Crystal, Space group, System, experiment, Functional, Remark, Result
Li2H4O2BrI, Pmm2, [001] axis strained uniaxially by -0.5%, -, DFT (r2SCAN), without LO-TO splitting, highest Γ-point phonon frequency 3587 1/cm
BaZrIr, P4/nmm, -, -, BLYP, doubtful: it relaxed to a cell whose proportions differ from the given one's by over 8%, cell volume per atom 31.4 Å³ per atom
BaMgAu2Zn2, P-3m1, on the lattice of BaMgAu2Al2, -, DFT (r2SCAN), doubtful, unscreened plasma frequency along c 1.859 eV; (ρλ)_c 63.16 10⁻¹⁶ Ω m²
ZrTiGe, P4/nmm, -, -, DFT (r2SCAN), -, lattice parameter a 3.831 angstrom; c 7.413 angstrom; ρ 6.463 g cm⁻³; nearest-neighbor distance averaged over all atoms 2.742 angstrom; mean interatomic distance between titanium and its 8 nearest neighbouring atoms 2.712 angstrom
GeI2, R-3m, -, GeI2 (P-6m2): volume 32.94 Å³/atom (diffraction), r2SCAN+rVV10, -, cell volume per atom 35.8 Å³ per atom
AlB2-type ScB2, -, (0001) in-plane biaxial strain of -0.8%, unstrained ScB2 (P6/mmm): volume 10.08 Å³/atom (diffraction), PET-OMat-S (machine-learned potential), -, cell volume per atom 9.9 Å³ per atom
LuSbO4, P2/c, -, -, hybrid DFT (HSE06), -, computed electronic band gap 4.17 eV
Ba2AgAu4Bi3, P-4m2, -, -, hybrid DFT (HSE06), -, formation energy per atom -0.52 eV/atom
LiRhIn2, Fm-3m, -, -, DFT (r2SCAN), -, mean density of states in a window of roughly ±0.2 eV centred on E_F 0.351 states/eV per atom; average Fermi velocity 9.537 10⁵ m/s; orientationally averaged unscreened plasma frequency 7.157 eV; mean ρ_0 × λ over crystal directions 9.455 10⁻¹⁶ Ω m²
BaSiSe3, C2/m, -, -, hybrid DFT (HSE06), -, formation energy per atom -1.28 eV/atom
Ag2CdSe4, I41/a, 4 GPa, -, rMS-RPBEl, doubtful: the cell's symmetry or starting geometry may have kept it from a lower structure, mean density of states in a window of roughly ±0.4 eV centred on E_F 0.308 states/eV per atom
ScAgSe2, P-3m1, 1 GPa, "ScAgSe2 (orthorhombic, AgErSe2 type, P212121) at ambient pressure: density 5.33 g/cm³ (X-ray density)", DFT (PBEsol), -, lattice parameter a 3.839 angstrom; c 6.438 angstrom; ρ 6.280 g cm⁻³; nearest-neighbor distance averaged over all atoms 2.718 angstrom; shortest center-to-vertex distance in the Ag coordination polyhedron 2.783 angstrom; longest Ag bond length in the first coordination shell 2.783 angstrom
ordered Cs0.5K0.5SbS0.5Se1.5, P1, "-2.25% biaxial strain in (001), no Poisson relaxation", -, hybrid DFT (HSE06), -, computed smallest direct gap 2.330 eV
Ga2Al2BP5, R3m, -, -, DFT (r2SCAN), -, lattice parameter a 3.743 angstrom; c 46.25 angstrom; ρ 3.187 g cm⁻³; nearest-neighbor distance averaged over all atoms 2.246 angstrom
Al6AsSb5, P3m1, -, -, LDA (VWN), -, computed electronic band gap 0.36 eV
BaPdAgIn, R3m, -, -, DFT (PBEsol), -, bulk modulus 48 GPa
ordered Ba0.25Ca0.75O, P4/mmm, -, -, DFT (PBEsol), -, C13 52.89 GPa; C33 177.4 GPa; C44 51.99 GPa; Poisson's ratio ν_H in the Hill approximation 0.254; longitudinal acoustic velocity (polycrystalline average) 6.332 km s⁻¹; polycrystalline transverse sound velocity 3.634 km s⁻¹
MgYAuAg, F-43m, -, -, DFT (r2SCAN), -, bulk modulus 83 GPa
AlN, F-43m, "uniaxial ε_[110] = -3%, ε_⊥ = 0", -, TM, -, strain energy 12.91 meV atom⁻¹; stress along the uniaxial loading direction (positive for tension) -13.34 GPa
SiH3Cl, Pmn21, -, -, HSE06+D3, -, computed electronic band gap 6.61 eV
Sn3NbS2Se3, P3m1, -, -, r2SCAN+rVV10, -, formation energy per atom -0.43 eV/atom
LuGa3Al2, P-3m1, -, -, DFT (PBEsol), -, polycrystalline transverse sound velocity 2.597 km s⁻¹; Θ_D (elastic) 330.1 K
TaTi2C2N, P3m1, -, -, SCAN, -, computed electronic band gap 0.00 eV
CaMg3Rh4N4, I4/mmm, -, -, SevenNet-l3i5 (machine-learned potential), -, polycrystalline transverse sound velocity 2.855 km s⁻¹; Θ_D (elastic) 401.7 K